Simulation summary

Within r2SCAN meta-GGA, triclinic CrTi<sub>23</sub>O<sub>48</sub> (space group No. 1) is found to have a ΔH<sub>f</sub> of -3.27 eV atom⁻¹.
Within r²SCAN+rVV10, rhombohedral NaSmS<sub>2</sub> (space group No. 166) is found to have a modulus of rigidity (G) of 33 GPa and a Young's modulus of elasticity of 80 GPa.
Within HSE06 hybrid DFT, monoclinic CdZn<sub>2</sub>Sn<sub>3</sub>N<sub>6</sub> (space group No. 7) is found to have a calculated energy band gap of 1.15 eV.
Within r2SCAN meta-GGA, tetragonal Sr<sub>4</sub>Ti<sub>3</sub>GeO<sub>12</sub> (space group No. 83) is found to have a static relative permittivity ε<sub>r</sub> screening a point charge of 202.5.
a (110)-oriented triclinic LiMgZn<sub>12</sub>AlGeF<sub>32</sub> surface (space group No. 1) was studied in r²SCAN+rVV10, where its specific surface energy equals 0.74 J/m².
Within r2SCAN meta-GGA, a (311)-oriented cubic Ca<sub>6</sub>MnO<sub>8</sub> surface (space group No. 225) is found to have a specific surface energy of 1.42 J/m².
a (111)-oriented cubic HfZrNi<sub>6</sub> surface (space group No. 225) (no spin) was studied in DFT (PBEsol), where its specific surface energy equals 2.11 J/m².
Within r2SCAN meta-GGA, NiIrGa2 (space group Fm-3m) is found to have a theoretical density of 12.35 g/cm3, an E<sub>hull</sub> (compound itself excluded from the hull) of 76 meV atom⁻¹, an E<sub>coh</sub> per atom of 4.73 eV atom⁻¹ and a Fermi-level density of states of 0.55 per eV per atom.
Within r2SCAN meta-GGA, neutral V<sub>Mg</sub> in orthorhombic Mg<sub>2</sub>CdSb<sub>2</sub> (space group No. 73) (Mg-rich) is found to have a formation enthalpy of 2.33 eV.
Within r2SCAN meta-GGA, triclinic Ba<sub>9</sub>Nb<sub>10</sub>O<sub>30</sub> (space group No. 2) is found to have a K<sub>0</sub> of 188 GPa.
a (121)-oriented orthorhombic MgInAlS<sub>4</sub> surface (space group No. 62) was studied in r²SCAN+rVV10, where its specific surface energy equals 0.69 J/m².
orthorhombic BaAcSiO<sub>3</sub>N (space group No. 62) was studied in SCAN, where its mean atomic volume equals 15.3 Å3/atom.
Within HSE06 hybrid DFT, tetragonal HfZnAs<sub>2</sub> (space group No. 122) is found to have a calculated minimum vertical gap between the valence and conduction bands of 2.04 eV, a calculated band gap with SOC of 1.52 eV, a theoretical density of 6.38 g/cm3 and an E<sub>hull</sub> (compound itself excluded from the hull) of 278 meV atom⁻¹.
Within r²SCAN+rVV10, a (100)-oriented monoclinic GeNb<sub>2</sub>Se<sub>4</sub> surface (space group No. 14) is found to have an ionisation energy of 4.84 eV.
LiCu2TaSe4 (space group P-42m) was studied in r2SCAN meta-GGA, where its ΔH<sub>f</sub> equals -0.80 eV atom⁻¹.
TlAgMgCdSe4 (space group Pc) was studied in r2SCAN meta-GGA, where its net magnetization equals 0.00 Bohr magnetons per atom.
orthorhombic lanthanum rhodate (LaRhO<sub>3</sub>) (space group No. 62) was studied in the study of doping limits (r²SCAN, against HSE06's band edges), where its E<sub>pin</sub>(p-type) − E<sub>VBM</sub> equals -1.36 eV and its n-type dopability limit below the conduction-band minimum (CBM) equals 0.45 eV.
a (0001)-oriented hexagonal In<sub>4</sub>Hf<sub>9</sub>N<sub>6</sub> surface (space group No. 187) was studied in r2SCAN meta-GGA, where its specific surface energy equals 0.95 J/m².
Within r2SCAN meta-GGA, monoclinic Cu<sub>3</sub>O<sub>4</sub> (space group No. 12) is found to have a K<sub>0</sub> of 120 GPa.
The (111) surface plane of orthorhombic hafnium monosilicide (HfSi) (space group No. 63) was studied in RPBE, where its RPBE-calculated nitrogen adsorption energy ΔE_N* equals -1.01 eV, its RPBE-calculated oxygen adsorption energy ΔE_O* equals -1.35 eV and its difference in energy of adsorption (N minus O) at the GGA-RPBE level equals 0.34 eV.
Experimentally, Sm2O3 (Ia-3) has a band gap of 5.0 eV (cubic). Within HSE06 hybrid DFT, cubic samarium oxide (Sm<sub>2</sub>O<sub>3</sub>) (space group No. 206) (remark: 4f levels left out) is found to have a calculated minimum vertical gap between the valence and conduction bands of 5.30 eV.
Within HSEsol, monoclinic Ga<sub>15</sub>TcON<sub>15</sub> (space group No. 8) is found to have a mean atomic volume of 11.4 Å3/atom.
rhombohedral Li<sub>2</sub>MgNi<sub>3</sub>O<sub>8</sub> (space group No. 166) was studied in r2SCAN meta-GGA, where its theoretical density equals 4.32 g/cm3, its E<sub>hull</sub> (compound itself excluded from the hull) equals 34 meV atom⁻¹ and its E<sub>coh</sub> per atom equals 4.52 eV atom⁻¹.
Measurements on In (I4/mmm) find a volume of 26.14 Å³/atom (diffraction). Within r²SCAN+rVV10, cubic indium (In) (space group No. 213) is found to have a mean atomic volume of 26.4 Å3/atom.
triclinic Cs<sub>7</sub>Zn<sub>12</sub>GaSe<sub>16</sub> (space group No. 1) was studied in r²SCAN+rVV10, where its theoretical density equals 5.05 g/cm3, its E<sub>hull</sub> (compound itself excluded from the hull) equals 38 meV atom⁻¹ and its E<sub>coh</sub> per atom equals 3.02 eV atom⁻¹.
Within HSE06, as a correction to r²SCAN+rVV10, the (010) surface of Cd2(OH)2ClF (space group Pmc21) (against: Si) is found to have an IP (HSE06) of 8.05 eV and an electron affinity χ calculated with HSE06 of 3.93 eV.
Within r2SCAN meta-GGA, Ta36C17 (space group P-3m1) (no spin) is found to have a mean atomic volume of 14.0 Å3/atom.
monoclinic yttrium metaborate (YB<sub>3</sub>O<sub>6</sub>) (space group No. 15) was studied in r²SCAN+rVV10, where its calculated minimum vertical gap between the valence and conduction bands equals 6.44 eV.
orthorhombic OsGa<sub>2</sub> (space group No. 70) was studied in r²SCAN+rVV10, where its net magnetization equals 0.00 Bohr magnetons per atom.
Within r2SCAN meta-GGA, Co3NaGeO8 (space group R-3m, #166) (remark: the magnetic order is undecided) is found to have a net magnetization of 0.15 Bohr magnetons per atom.
Within r²SCAN+rVV10, trigonal Li<sub>2</sub>CaS<sub>2</sub> (space group No. 164) is found to have a K<sub>0</sub> of 52 GPa.
Within r2SCAN meta-GGA, rhombohedral K<sub>4</sub>Li<sub>3</sub>Tl<sub>2</sub>Ga<sub>3</sub>F<sub>18</sub> (space group No. 166) is found to have a theoretical density of 4.78 g/cm3, an E<sub>hull</sub> (compound itself excluded from the hull) of 10 meV atom⁻¹ and an E<sub>coh</sub> per atom of 4.16 eV atom⁻¹.